DFT results

According to r²SCAN+U, monoclinic Sr3CoSb2O9 (C2/m) has an energy offset ΔE to the next same-spin valence band of 0.01 eV.
At the r2SCAN level, PbTa2V2O11 (R-3m) shows an EFG tensor eigenvalue Vzz for Pb of -26.9 ×10²¹ V/m², an EFG asymmetry parameter η at the Pb site of 0.00, an EFG tensor eigenvalue Vzz for Ta of -2.70 ×10²¹ V/m², an EFG asymmetry parameter η at the Ta site of 0.00, a size of the Ta NMR quadrupolar coupling CQ of 207 MHz and a position of the highest-frequency peak in the tantalum NQR spectrum of 44.4 MHz.
At the r2SCAN level, Sr3Pd7Au2 (R-3m) shows a Sr 4d contribution to N(EF) in states per eV per Sr atom of 0.15, a Pd 4d contribution to N(EF) in states per eV per Pd atom of 0.46 and an Au 5d contribution to N(EF) in states per eV per Au atom of 0.071.
According to r2SCAN, orthorhombic Ag4Zn5Sn (Immm) has an ε′(633 nm) of -17 and an imaginary permittivity ε″ at 633 nm of 12.
According to r2SCAN, hexagonal Ta6CoAl2 (P-62m) has a reflectivity (450 nm) of 52 %, a reflectivity (550 nm) of 54 %, a reflectivity (633 nm) of 54 % and a reflectivity (650 nm) of 54 %.
At the r2SCAN level, hexagonal SrPdZn (P-6m2) shows an interband imaginary permittivity ε″ at 0.5 eV of 48, an interband imaginary permittivity ε″ at 0.75 eV of 16, an interband imaginary permittivity ε″ at 1 eV of 7.2, an interband imaginary permittivity ε″ at 1.25 eV of 12, an interband imaginary permittivity ε″ at 1.5 eV of 16 and an interband imaginary permittivity ε″ at 2 eV of 12.
At the r²SCAN+U level, triclinic BaFe2F7 (P-1) shows a stiffness matrix element C45 of 3.1 GPa, a stiffness matrix element C46 of 5.5 GPa and a stiffness matrix element C56 of -0.6 GPa.
According to HSE06, monoclinic ordered Na1.5Li0.5US3 (C2/m) has a calculated smallest direct band-gap energy Eg,dir of 2.35 eV.
According to r2SCAN, HfCu6Al (Pmm2) has an unscreened Drude plasma frequency ħω_p of 4.19 eV, a minimum Drude plasma frequency over polarization directions of 3.60 eV, a lowest volume plasmon energy Ep of 14.06 eV, a plasmonic figure of merit −ε′/ε″ at 633 nm of 0.28, an opaque-surface solar absorptance α_sol of 38 % and a VLT (10 nm film) of 25 %.
At the r2SCAN level, SrGaH4I (C2/m) shows a formation energy of -0.56 eV atom⁻¹.
At the r2SCAN level, creedite (Ca3Al2(SO4)(OH)2F8·2H2O) shows a K0 of 66 GPa.
When Nb2SiTe4 (monoclinic layered, P21/c) is measured, the band gap is 0.3 eV (single crystal, 77 K, ARPES). According to HSE06, monoclinic Nb2SiTe4 (P2/m) has a calculated Eg (with SOC) of 0.00 eV.
At the r2SCAN level, hexagonal LaNiRh (P-6m2) shows an EFG tensor eigenvalue Vzz for La of -9.32 ×10²¹ V/m², an EFG asymmetry parameter η at the La site of 0.00, a size of the La NMR quadrupolar coupling CQ of 46.4 MHz, a position of the highest-frequency peak in the lanthanum NQR spectrum of 9.95 MHz, an EFG tensor eigenvalue Vzz for Ni of -4.28 ×10²¹ V/m² and an EFG asymmetry parameter η at the Ni site of 0.00.
According to r²SCAN+U, trigonal LiVMoF6 (P-31c) has a mean combined spin moment of each V atom and the polarization it induces of 3 μ_B and a mean combined spin moment of each Mo atom and the polarization it induces of 3 μ_B.
Experiment gives BiMn2O5 (Pbam) a bulk modulus of 138 GPa (synchrotron powder XRD in diamond anvil cell). According to r²SCAN+U, BiMn2O5 (Pbam) has a K0 of 145 GPa.
At the r²SCAN+rVV10 level, Cs2RhBr6 (Fm-3m) shows a calculated electronic band gap of 0.00 eV.